Computed values

orthorhombic Al2InPAs2(100) surface (space group Imm2), 6.1 Å slab / hybrid DFT (HSE06) / theoretical smallest valence-to-conduction band gap at the same k-point: 1.305 eV
monoclinic BiSb3Se6 (space group Cm), free-standing 2D crystal, 2-layer slab / HSE06@PBE / theoretical smallest valence-to-conduction band gap at the same k-point: 0.749 eV
defect stannite ZnIn2Se4 (space group I-42m) / DFT (r2SCAN) / theoretical smallest valence-to-conduction band gap at the same k-point: 1.346 eV; vs expt.: ZnIn2Se4 (I-42m): band gap = 1.86 eV (film, 10 K, optical absorption)
W2S3Se (space group Pmc21) / GLLB-SC / theoretical smallest valence-to-conduction band gap at the same k-point: 1.741 eV
orthorhombic Zn2CdS2Se (space group Imm2) / HSE06@PBE / theoretical smallest valence-to-conduction band gap at the same k-point: 2.076 eV
tetragonal ordered Hf0.5Zr0.5Se2(100) surface (space group I-4m2), 10.5 Å slab / hybrid DFT (HSE06) / theoretical smallest valence-to-conduction band gap at the same k-point: 1.500 eV
hexagonal ZnMgNF(11-20) surface (space group P-6m2), 5.3 Å slab / HSEsol / theoretical smallest valence-to-conduction band gap at the same k-point: 2.581 eV
hexagonal SnKAs(10-10) surface (space group P63mc), 7.1 Å slab / hybrid DFT (HSE06) / theoretical smallest valence-to-conduction band gap at the same k-point: 1.088 eV
monoclinic W2SSe2Te (space group Cm), free-standing 2D crystal, 2-layer slab / HSE06@PBE / theoretical smallest valence-to-conduction band gap at the same k-point: 1.210 eV
α-quartz GeO2 (space group P3221), (0001) surface, 9.5 Å film / PBE+D3(BJ) / theoretical smallest valence-to-conduction band gap at the same k-point: 2.824 eV; vs expt.: bulk GeO2 (hexagonal, quartz type, P3121): band gap = 6.6 eV
rhombohedral GaTe (gallium telluride) (space group R3m), free-standing 2D crystal, 2-layer slab / DFT (LDA) / theoretical smallest valence-to-conduction band gap at the same k-point: 1.113 eV; vs expt.: GaTe (P63/mmc): smallest direct gap = 1.45 eV (film, optical transmission)
rhombohedral ZnGeN2 (zinc germanium nitride) (space group R3m), (11-20)-oriented surface, 8.1 Å slab / LDA+U / theoretical smallest valence-to-conduction band gap at the same k-point: 0.494 eV; vs expt.: bulk ZnGeN2 (beta-NaFeO2-type orthorhombic, Pna21): band gap = 3.4 eV (powder, UV-vis diffuse reflectance)
wurtzite indium phosphide(10-10) surface, 14.3 Å slab / DFT (LDA) / theoretical smallest valence-to-conduction band gap at the same k-point: 0.893 eV; vs expt.: InP (P63mc): band gap = 1.42 eV (nanostructure, 300 K, photoluminescence)
rutile tin dioxide(100) surface (space group P42/mnm), 7.2 Å slab / HSE06@PBE / theoretical smallest valence-to-conduction band gap at the same k-point: 3.297 eV; vs expt.: SnO2 (P42/mnm): band gap = 3.5 eV (n-type electrode)
monoclinic ordered Hf0.5Zr0.5O2(001) surface (space group P21/c), 10.8 Å slab / SCAN / theoretical smallest valence-to-conduction band gap at the same k-point: 4.027 eV
rhombohedral ZnCdLi2P2(11-20) surface (space group R3m), 8.4 Å slab / DFT-PBE / theoretical smallest valence-to-conduction band gap at the same k-point: 1.097 eV
Ge4Si3C (space group P3m1), (11-20) surface, 9.5 Å film / DFT-PBE / theoretical smallest valence-to-conduction band gap at the same k-point: 0.308 eV
hexagonal WS2 (tungsten disulfide) (space group P63/mmc) / hybrid DFT (HSE06) / theoretical smallest valence-to-conduction band gap at the same k-point: 2.345 eV; vs expt.: smallest direct gap = 1.98 eV (300 K, A exciton transition energy, exciton binding not added)
orthorhombic ZnSn3O4 (space group Pmm2), free-standing 2D crystal, 2-layer slab / r²SCAN+D3(BJ) / theoretical smallest valence-to-conduction band gap at the same k-point: 1.792 eV
rhombohedral BP (boron phosphide) (space group R-3m), (11-20)-oriented surface, 9.7 Å slab / DFT-PBEsol / theoretical smallest valence-to-conduction band gap at the same k-point: 0.718 eV; vs expt.: BP (F-43m): smallest direct gap = 4.25 eV (film, photo- and electroreflectance)
monoclinic ZrO2 (space group P21/c), (010) surface, 10.4 Å film / PBE0@PBE / theoretical smallest valence-to-conduction band gap at the same k-point: 4.133 eV; vs expt.: bulk ZrO2 (monoclinic, P21/c): smallest direct gap = 5.3 eV (electron energy loss spectroscopy)
hexagonal sodium bismuthide (space group P63/mmc) / hybrid DFT (HSE06) / theoretical smallest valence-to-conduction band gap at the same k-point: 0.237 eV; vs expt.: Na3Bi (monolayer (single triple layer), (001) oriented, P63/mmc): band gap = 0.44 eV (monolayer, film, 5 K, scanning tunnelling spectroscopy)
tetragonal HfCdAs2O8(100) surface (space group I-4m2), 3.4 Å slab / DFT-PBEsol / theoretical smallest valence-to-conduction band gap at the same k-point: 2.026 eV
zinc-blende gallium nitride / PBEsol+D3 / theoretical smallest valence-to-conduction band gap at the same k-point: 1.841 eV; vs expt.: band gap = 3.27 eV (zinc-blende, approximate value)